{"formula": "Pr5Pb2Bi2", "sg": "#64", "xc": "DFT-r2SCAN", "K0 [GPa]": 52}
{"formula": "YGa3N4", "sg": "#8", "xc": "DFT-r2SCAN", "shear modulus [GPa]": 57, "Young's modulus [GPa]": 153}
{"formula": "Cs3Sb2I9", "sg": "P-3m1", "xc": "r²SCAN+rVV10", "total magnetic moment per atom [μ_B/atom]": 0.00}
{"formula": "Nb4ZnC3", "sg": "#194", "xc": "DFT-r2SCAN", "volume per atom [Å^3/atom]": 12.9}
{"formula": "Zr2Ru3Si4", "sg": "#15", "xc": "DFT-r2SCAN", "ΔEf [eV atom⁻¹]": -0.92}
{"formula": "NaCaRhH6", "sg": "#216", "xc": "DFT-HSE06", "calculated bandgap [eV]": 4.20}
{"formula": "PrLuSe3", "sg": "#63", "case": "start: r²SCAN", "experimental value": "band gap = 1.56 eV (powder, diffuse reflectance)", "xc": "GW (G0W0 from r²SCAN)", "remark": "4f levels left out", "calculated bandgap [eV]": 1.58}
{"formula": "TlY3N2", "sg": "P63/mmc", "case": "(10-10) surface", "xc": "DFT-r2SCAN", "remark": "on (10−10), next to Y", "E_ads(dissociated H2, adjacent fragments, r2SCAN) [eV]": -0.78}
{"formula": "La6WO12", "sg": "#148", "xc": "DFT-r2SCAN", "static permittivity εs in the screened Coulomb potential of a point charge": 25.8}
{"formula": "Mn28Ni", "sg": "#217", "xc": "DFT-r2SCAN", "density [g/cm³]": 6.51, "formation energy ΔEcp relative to the most competing phases [meV per atom]": 78, "cohesive energy [eV atom⁻¹]": 3.22, "Fermi-level density of states [per eV per atom]": 0.65}
{"formula": "Na4La3Sn4", "sg": "#71", "case": "no spin", "xc": "DFT-r2SCAN", "density [g/cm³]": 5.07, "cohesive energy [eV atom⁻¹]": 3.15, "Fermi-level density of states [per eV per atom]": 0.355}
{"formula": "ScZr3N4", "sg": "#221", "case": "(100) surface plane", "xc": "the study of adsorption in BEEF-vdW (on RPBE's structures)", "σ_BEEF-vdW(ΔE_ads(O)) [eV]": 0.38}
{"formula": "SrCd2P2", "sg": "P-3m1", "xc": "r²SCAN+rVV10", "ΔEf [eV atom⁻¹]": -0.75}
{"formula": "BiInS2", "sg": "#166", "xc": "r²SCAN+rVV10", "shear modulus [GPa]": 23, "Young's modulus [GPa]": 58}
{"formula": "BaAs3", "sg": "C2/m", "xc": "r²SCAN+rVV10", "shear modulus [GPa]": 26, "Young's modulus [GPa]": 64}
{"formula": "AlTeI", "sg": "#14", "xc": "DFT-HSE06", "calculated direct gap Eg^dir [eV]": 3.28, "calculated band gap with SOC [eV]": 2.87}
{"formula": "Cr2AlC MAX phase", "xc": "DFT (LDA)", "volume per atom [Å^3/atom]": 10.5}
{"formula": "ZrTi3As2", "sg": "#107", "case": "(110) surface plane", "xc": "DFT-r2SCAN", "r²SCAN adsorption energy of Cl [eV]": -3.42, "E_ads of OH (r2SCAN) [eV]": -2.95, "r2SCAN adsorption energy of Cl relative to that of OH [eV]": -0.464}
{"formula": "Fe5Si3", "sg": "P63/mcm", "case": "(0001) surface", "xc": "the study of adsorption in BEEF-vdW (on RPBE's structures)", "σ_BEEF-vdW(ΔE_ads(O)) [eV]": 0.23}
{"formula": "Ca(SCN)2", "sg": "#15", "xc": "DFT-HSE06", "ΔEf [eV atom⁻¹]": -0.41}
{"formula": "W5N6", "sg": "P63/mcm", "case": "interstitial P", "xc": "DFT-r2SCAN", "binding energy of an extra phosphorus atom to the host lattice [eV]": -4.55, "relaxation volume Ω_rel of an interstitial phosphorus atom [Å^3]": 9.9, "change in total magnetization of the cell upon insertion of one P atom [μB]": 0.00}
{"formula": "MgZr2Be2", "sg": "#127", "xc": "DFT-r2SCAN", "density [g/cm³]": 4.41, "formation energy ΔEcp relative to the most competing phases [meV per atom]": 59, "cohesive energy [eV atom⁻¹]": 4.21, "Fermi-level density of states [per eV per atom]": 0.67}
{"formula": "TaNi", "sg": "#166", "xc": "DFT-r2SCAN", "volume per atom [Å^3/atom]": 13.9}
{"formula": "PtSnO4", "sg": "#65", "case": "(010) surface plane", "xc": "DFT-r2SCAN", "workfunction [eV]": 6.24}
{"formula": "MgCd3Se4", "sg": "#215", "xc": "DFT-HSE06", "ΔEf [eV atom⁻¹]": -0.92}
{"formula": "CdI2-type VI2", "xc": "DFT-HSE06", "calculated bandgap [eV]": 3.74}
{"formula": "Al2SnO5", "sg": "#63", "case": "oxygen self-interstitial", "xc": "the study of a defect (r²SCAN, against HSE06's band edges)", "E_f(defect) at EF = (EV + EC)/2 for the most favorable chemical potentials [eV]": 3.26, "midgap interstitial formation energy E_form relative to the elemental phase [eV]": 2.16}
{"formula": "SrGaGe2", "sg": "P-3m1", "case": "(0001) surface", "xc": "r²SCAN+rVV10", "workfunction [eV]": 4.79}
{"formula": "TaNbSe", "sg": "#129", "xc": "phonons alone in r²SCAN, at 300 K", "r2SCAN electron mean free path at room temperature [nm]": 3.4}
{"formula": "chalcopyrite AuInSe2", "xc": "r²SCAN+rVV10", "total magnetic moment per atom [μ_B/atom]": 0.00}
{"formula": "HoInO3", "sg": "P63cm", "xc": "DFT-HSE06", "remark": "4f levels left out", "calculated bandgap [eV]": 3.50}
{"formula": "TiTe5", "sg": "#63", "xc": "r²SCAN+rVV10", "K0 [GPa]": 26}